Computed values

We ran PBEsol on tetragonal TiPt5P (space group P4/mmm) and found that its volume per atom is 15 A^3/atom.

We ran MACE-MPA-0 (machine-learned potential) on tetragonal AlLaPt (space group P4/nmm) and found that its volume per atom is 22 A^3/atom.

We ran r2SCAN on orthorhombic Pd6In3HfGa2 (space group Cmmm) and found that its volume per atom is 17 A^3/atom.

We ran HSE06 on tetragonal Ti4Cr (space group I4/m) ((001) plane strained biaxially by -1.5%) and found that its volume per atom is 16 A^3/atom.

We ran HSE06 on rhombohedral Pb2MgSnTe4 (space group R3m) ((11-20) plane strained biaxially by +2%) and found that its volume per atom is 33 A^3/atom.

When tetragonal Sn3Ge2C (space group I-4m2) is calculated with r2SCAN+D3(BJ), the volume per atom is 24 A^3/atom.

We ran HSE06 on hexagonal CoCu2 (space group P-62m) and found that its volume per atom is 12 A^3/atom.

We ran LDA on orthorhombic In3AlAs3Sb (space group Pmm2) (2 GPa) and found that its volume per atom is 27 A^3/atom.

When MAX-phase V2GaC ((0001) plane strained biaxially by +3%) is calculated with optB86b-vdW, the volume per atom is 12 A^3/atom.

When TiTe3 (space group P21/m) is calculated with HSE06+D3(BJ), the volume per atom is 25 A^3/atom.

We ran PET-OMAD-S (machine-learned potential) on monoclinic RbKAg2Te2 (space group C2/m) and found that its volume per atom is 32 A^3/atom.

When LaY3 (space group P-6m2) is calculated with vdW-DF2, the volume per atom is 36 A^3/atom.

We ran PBEsol on half-Heusler TiPtGe (space group F-43m) (+1% uniaxial strain parallel to [001]) and found that its volume per atom is 17 A^3/atom.

When tetragonal NbPd4 (space group I4/m) is calculated with r2SCAN, the volume per atom is 15 A^3/atom.

We ran PET-OMAD-S (machine-learned potential) on orthorhombic GeS2 (space group Fdd2) (-0.8% uniaxial strain parallel to [010]) and found that its volume per atom is 27 A^3/atom. In experiments on unstrained GeS2 (Fdd2), the volume is 24.82 Å³/atom (diffraction).

We ran rev-vdW-DF2 on hexagonal GaSe (space group P6_3/mmc) (NiAs-type input structure) and found that its volume per atom is 21 A^3/atom. As measured, GaSe (P-6m2) has a volume of 24.14 Å³/atom (diffraction).

When orthorhombic Cd4HgSeTe4 (space group Imm2) is calculated with vdW-DF-cx, the volume per atom is 33 A^3/atom.

When SrCaMgPSb (space group Cmc21) is calculated with r2SCAN, the volume per atom is 29 A^3/atom.

We ran PET-OMat-S (machine-learned potential) on cubic FeCo2Zn (space group Fm-3m) and found that its volume per atom is 12 A^3/atom.

When orthorhombic InGa2As3 (space group Cmc2_1) is calculated with PBEsol, the volume per atom is 24 A^3/atom.

We ran OFR2 on Sr8IrRu3 (space group Pm-3m) and found that its volume per atom is 31 A^3/atom.

We ran MACE-MPA-0 (machine-learned potential) on tetragonal TaNi2Ag (space group P4/mmm) and found that its volume per atom is 15 A^3/atom.

We ran r2SCAN on monoclinic Ge6S2SeTe3 (space group C2/m) and found that its volume per atom is 23 A^3/atom.

We ran HSE06 on rhombohedral InGa5BSb7 (space group R3m) and found that its volume per atom is 28 A^3/atom.

We ran OFR2 on trigonal ScAlN2 (space group P3m1) (-2.25% uniaxial strain parallel to [11-20]) and found that its volume per atom is 12 A^3/atom.

We ran optB86b-vdW on monoclinic SbS2 (space group C2/m) ((001) plane strained biaxially by -1%) and found that its volume per atom is 23 A^3/atom.

When monoclinic GaAl3N4 (space group Pm) is calculated with r2SCAN, the volume per atom is 11 A^3/atom.

When trigonal In3AlAs4 (space group P3m1) is calculated with AM05, the volume per atom is 27 A^3/atom.

We ran vdW-DF3-opt2 on tetragonal MgCd4SeS4 (space group I-4) and found that its volume per atom is 26 A^3/atom.

When hexagonal Ti3Ir2Ga3 (space group P-62m) is calculated with LDA, the volume per atom is 15 A^3/atom.

We ran LDA on tetragonal V3Cu2 (space group I4/mmm) and found that its volume per atom is 12 A^3/atom.

We ran PET-MAD-S 1.6 (machine-learned potential) on hexagonal Ge3As4 (space group P6_3/m) and found that its volume per atom is 27 A^3/atom.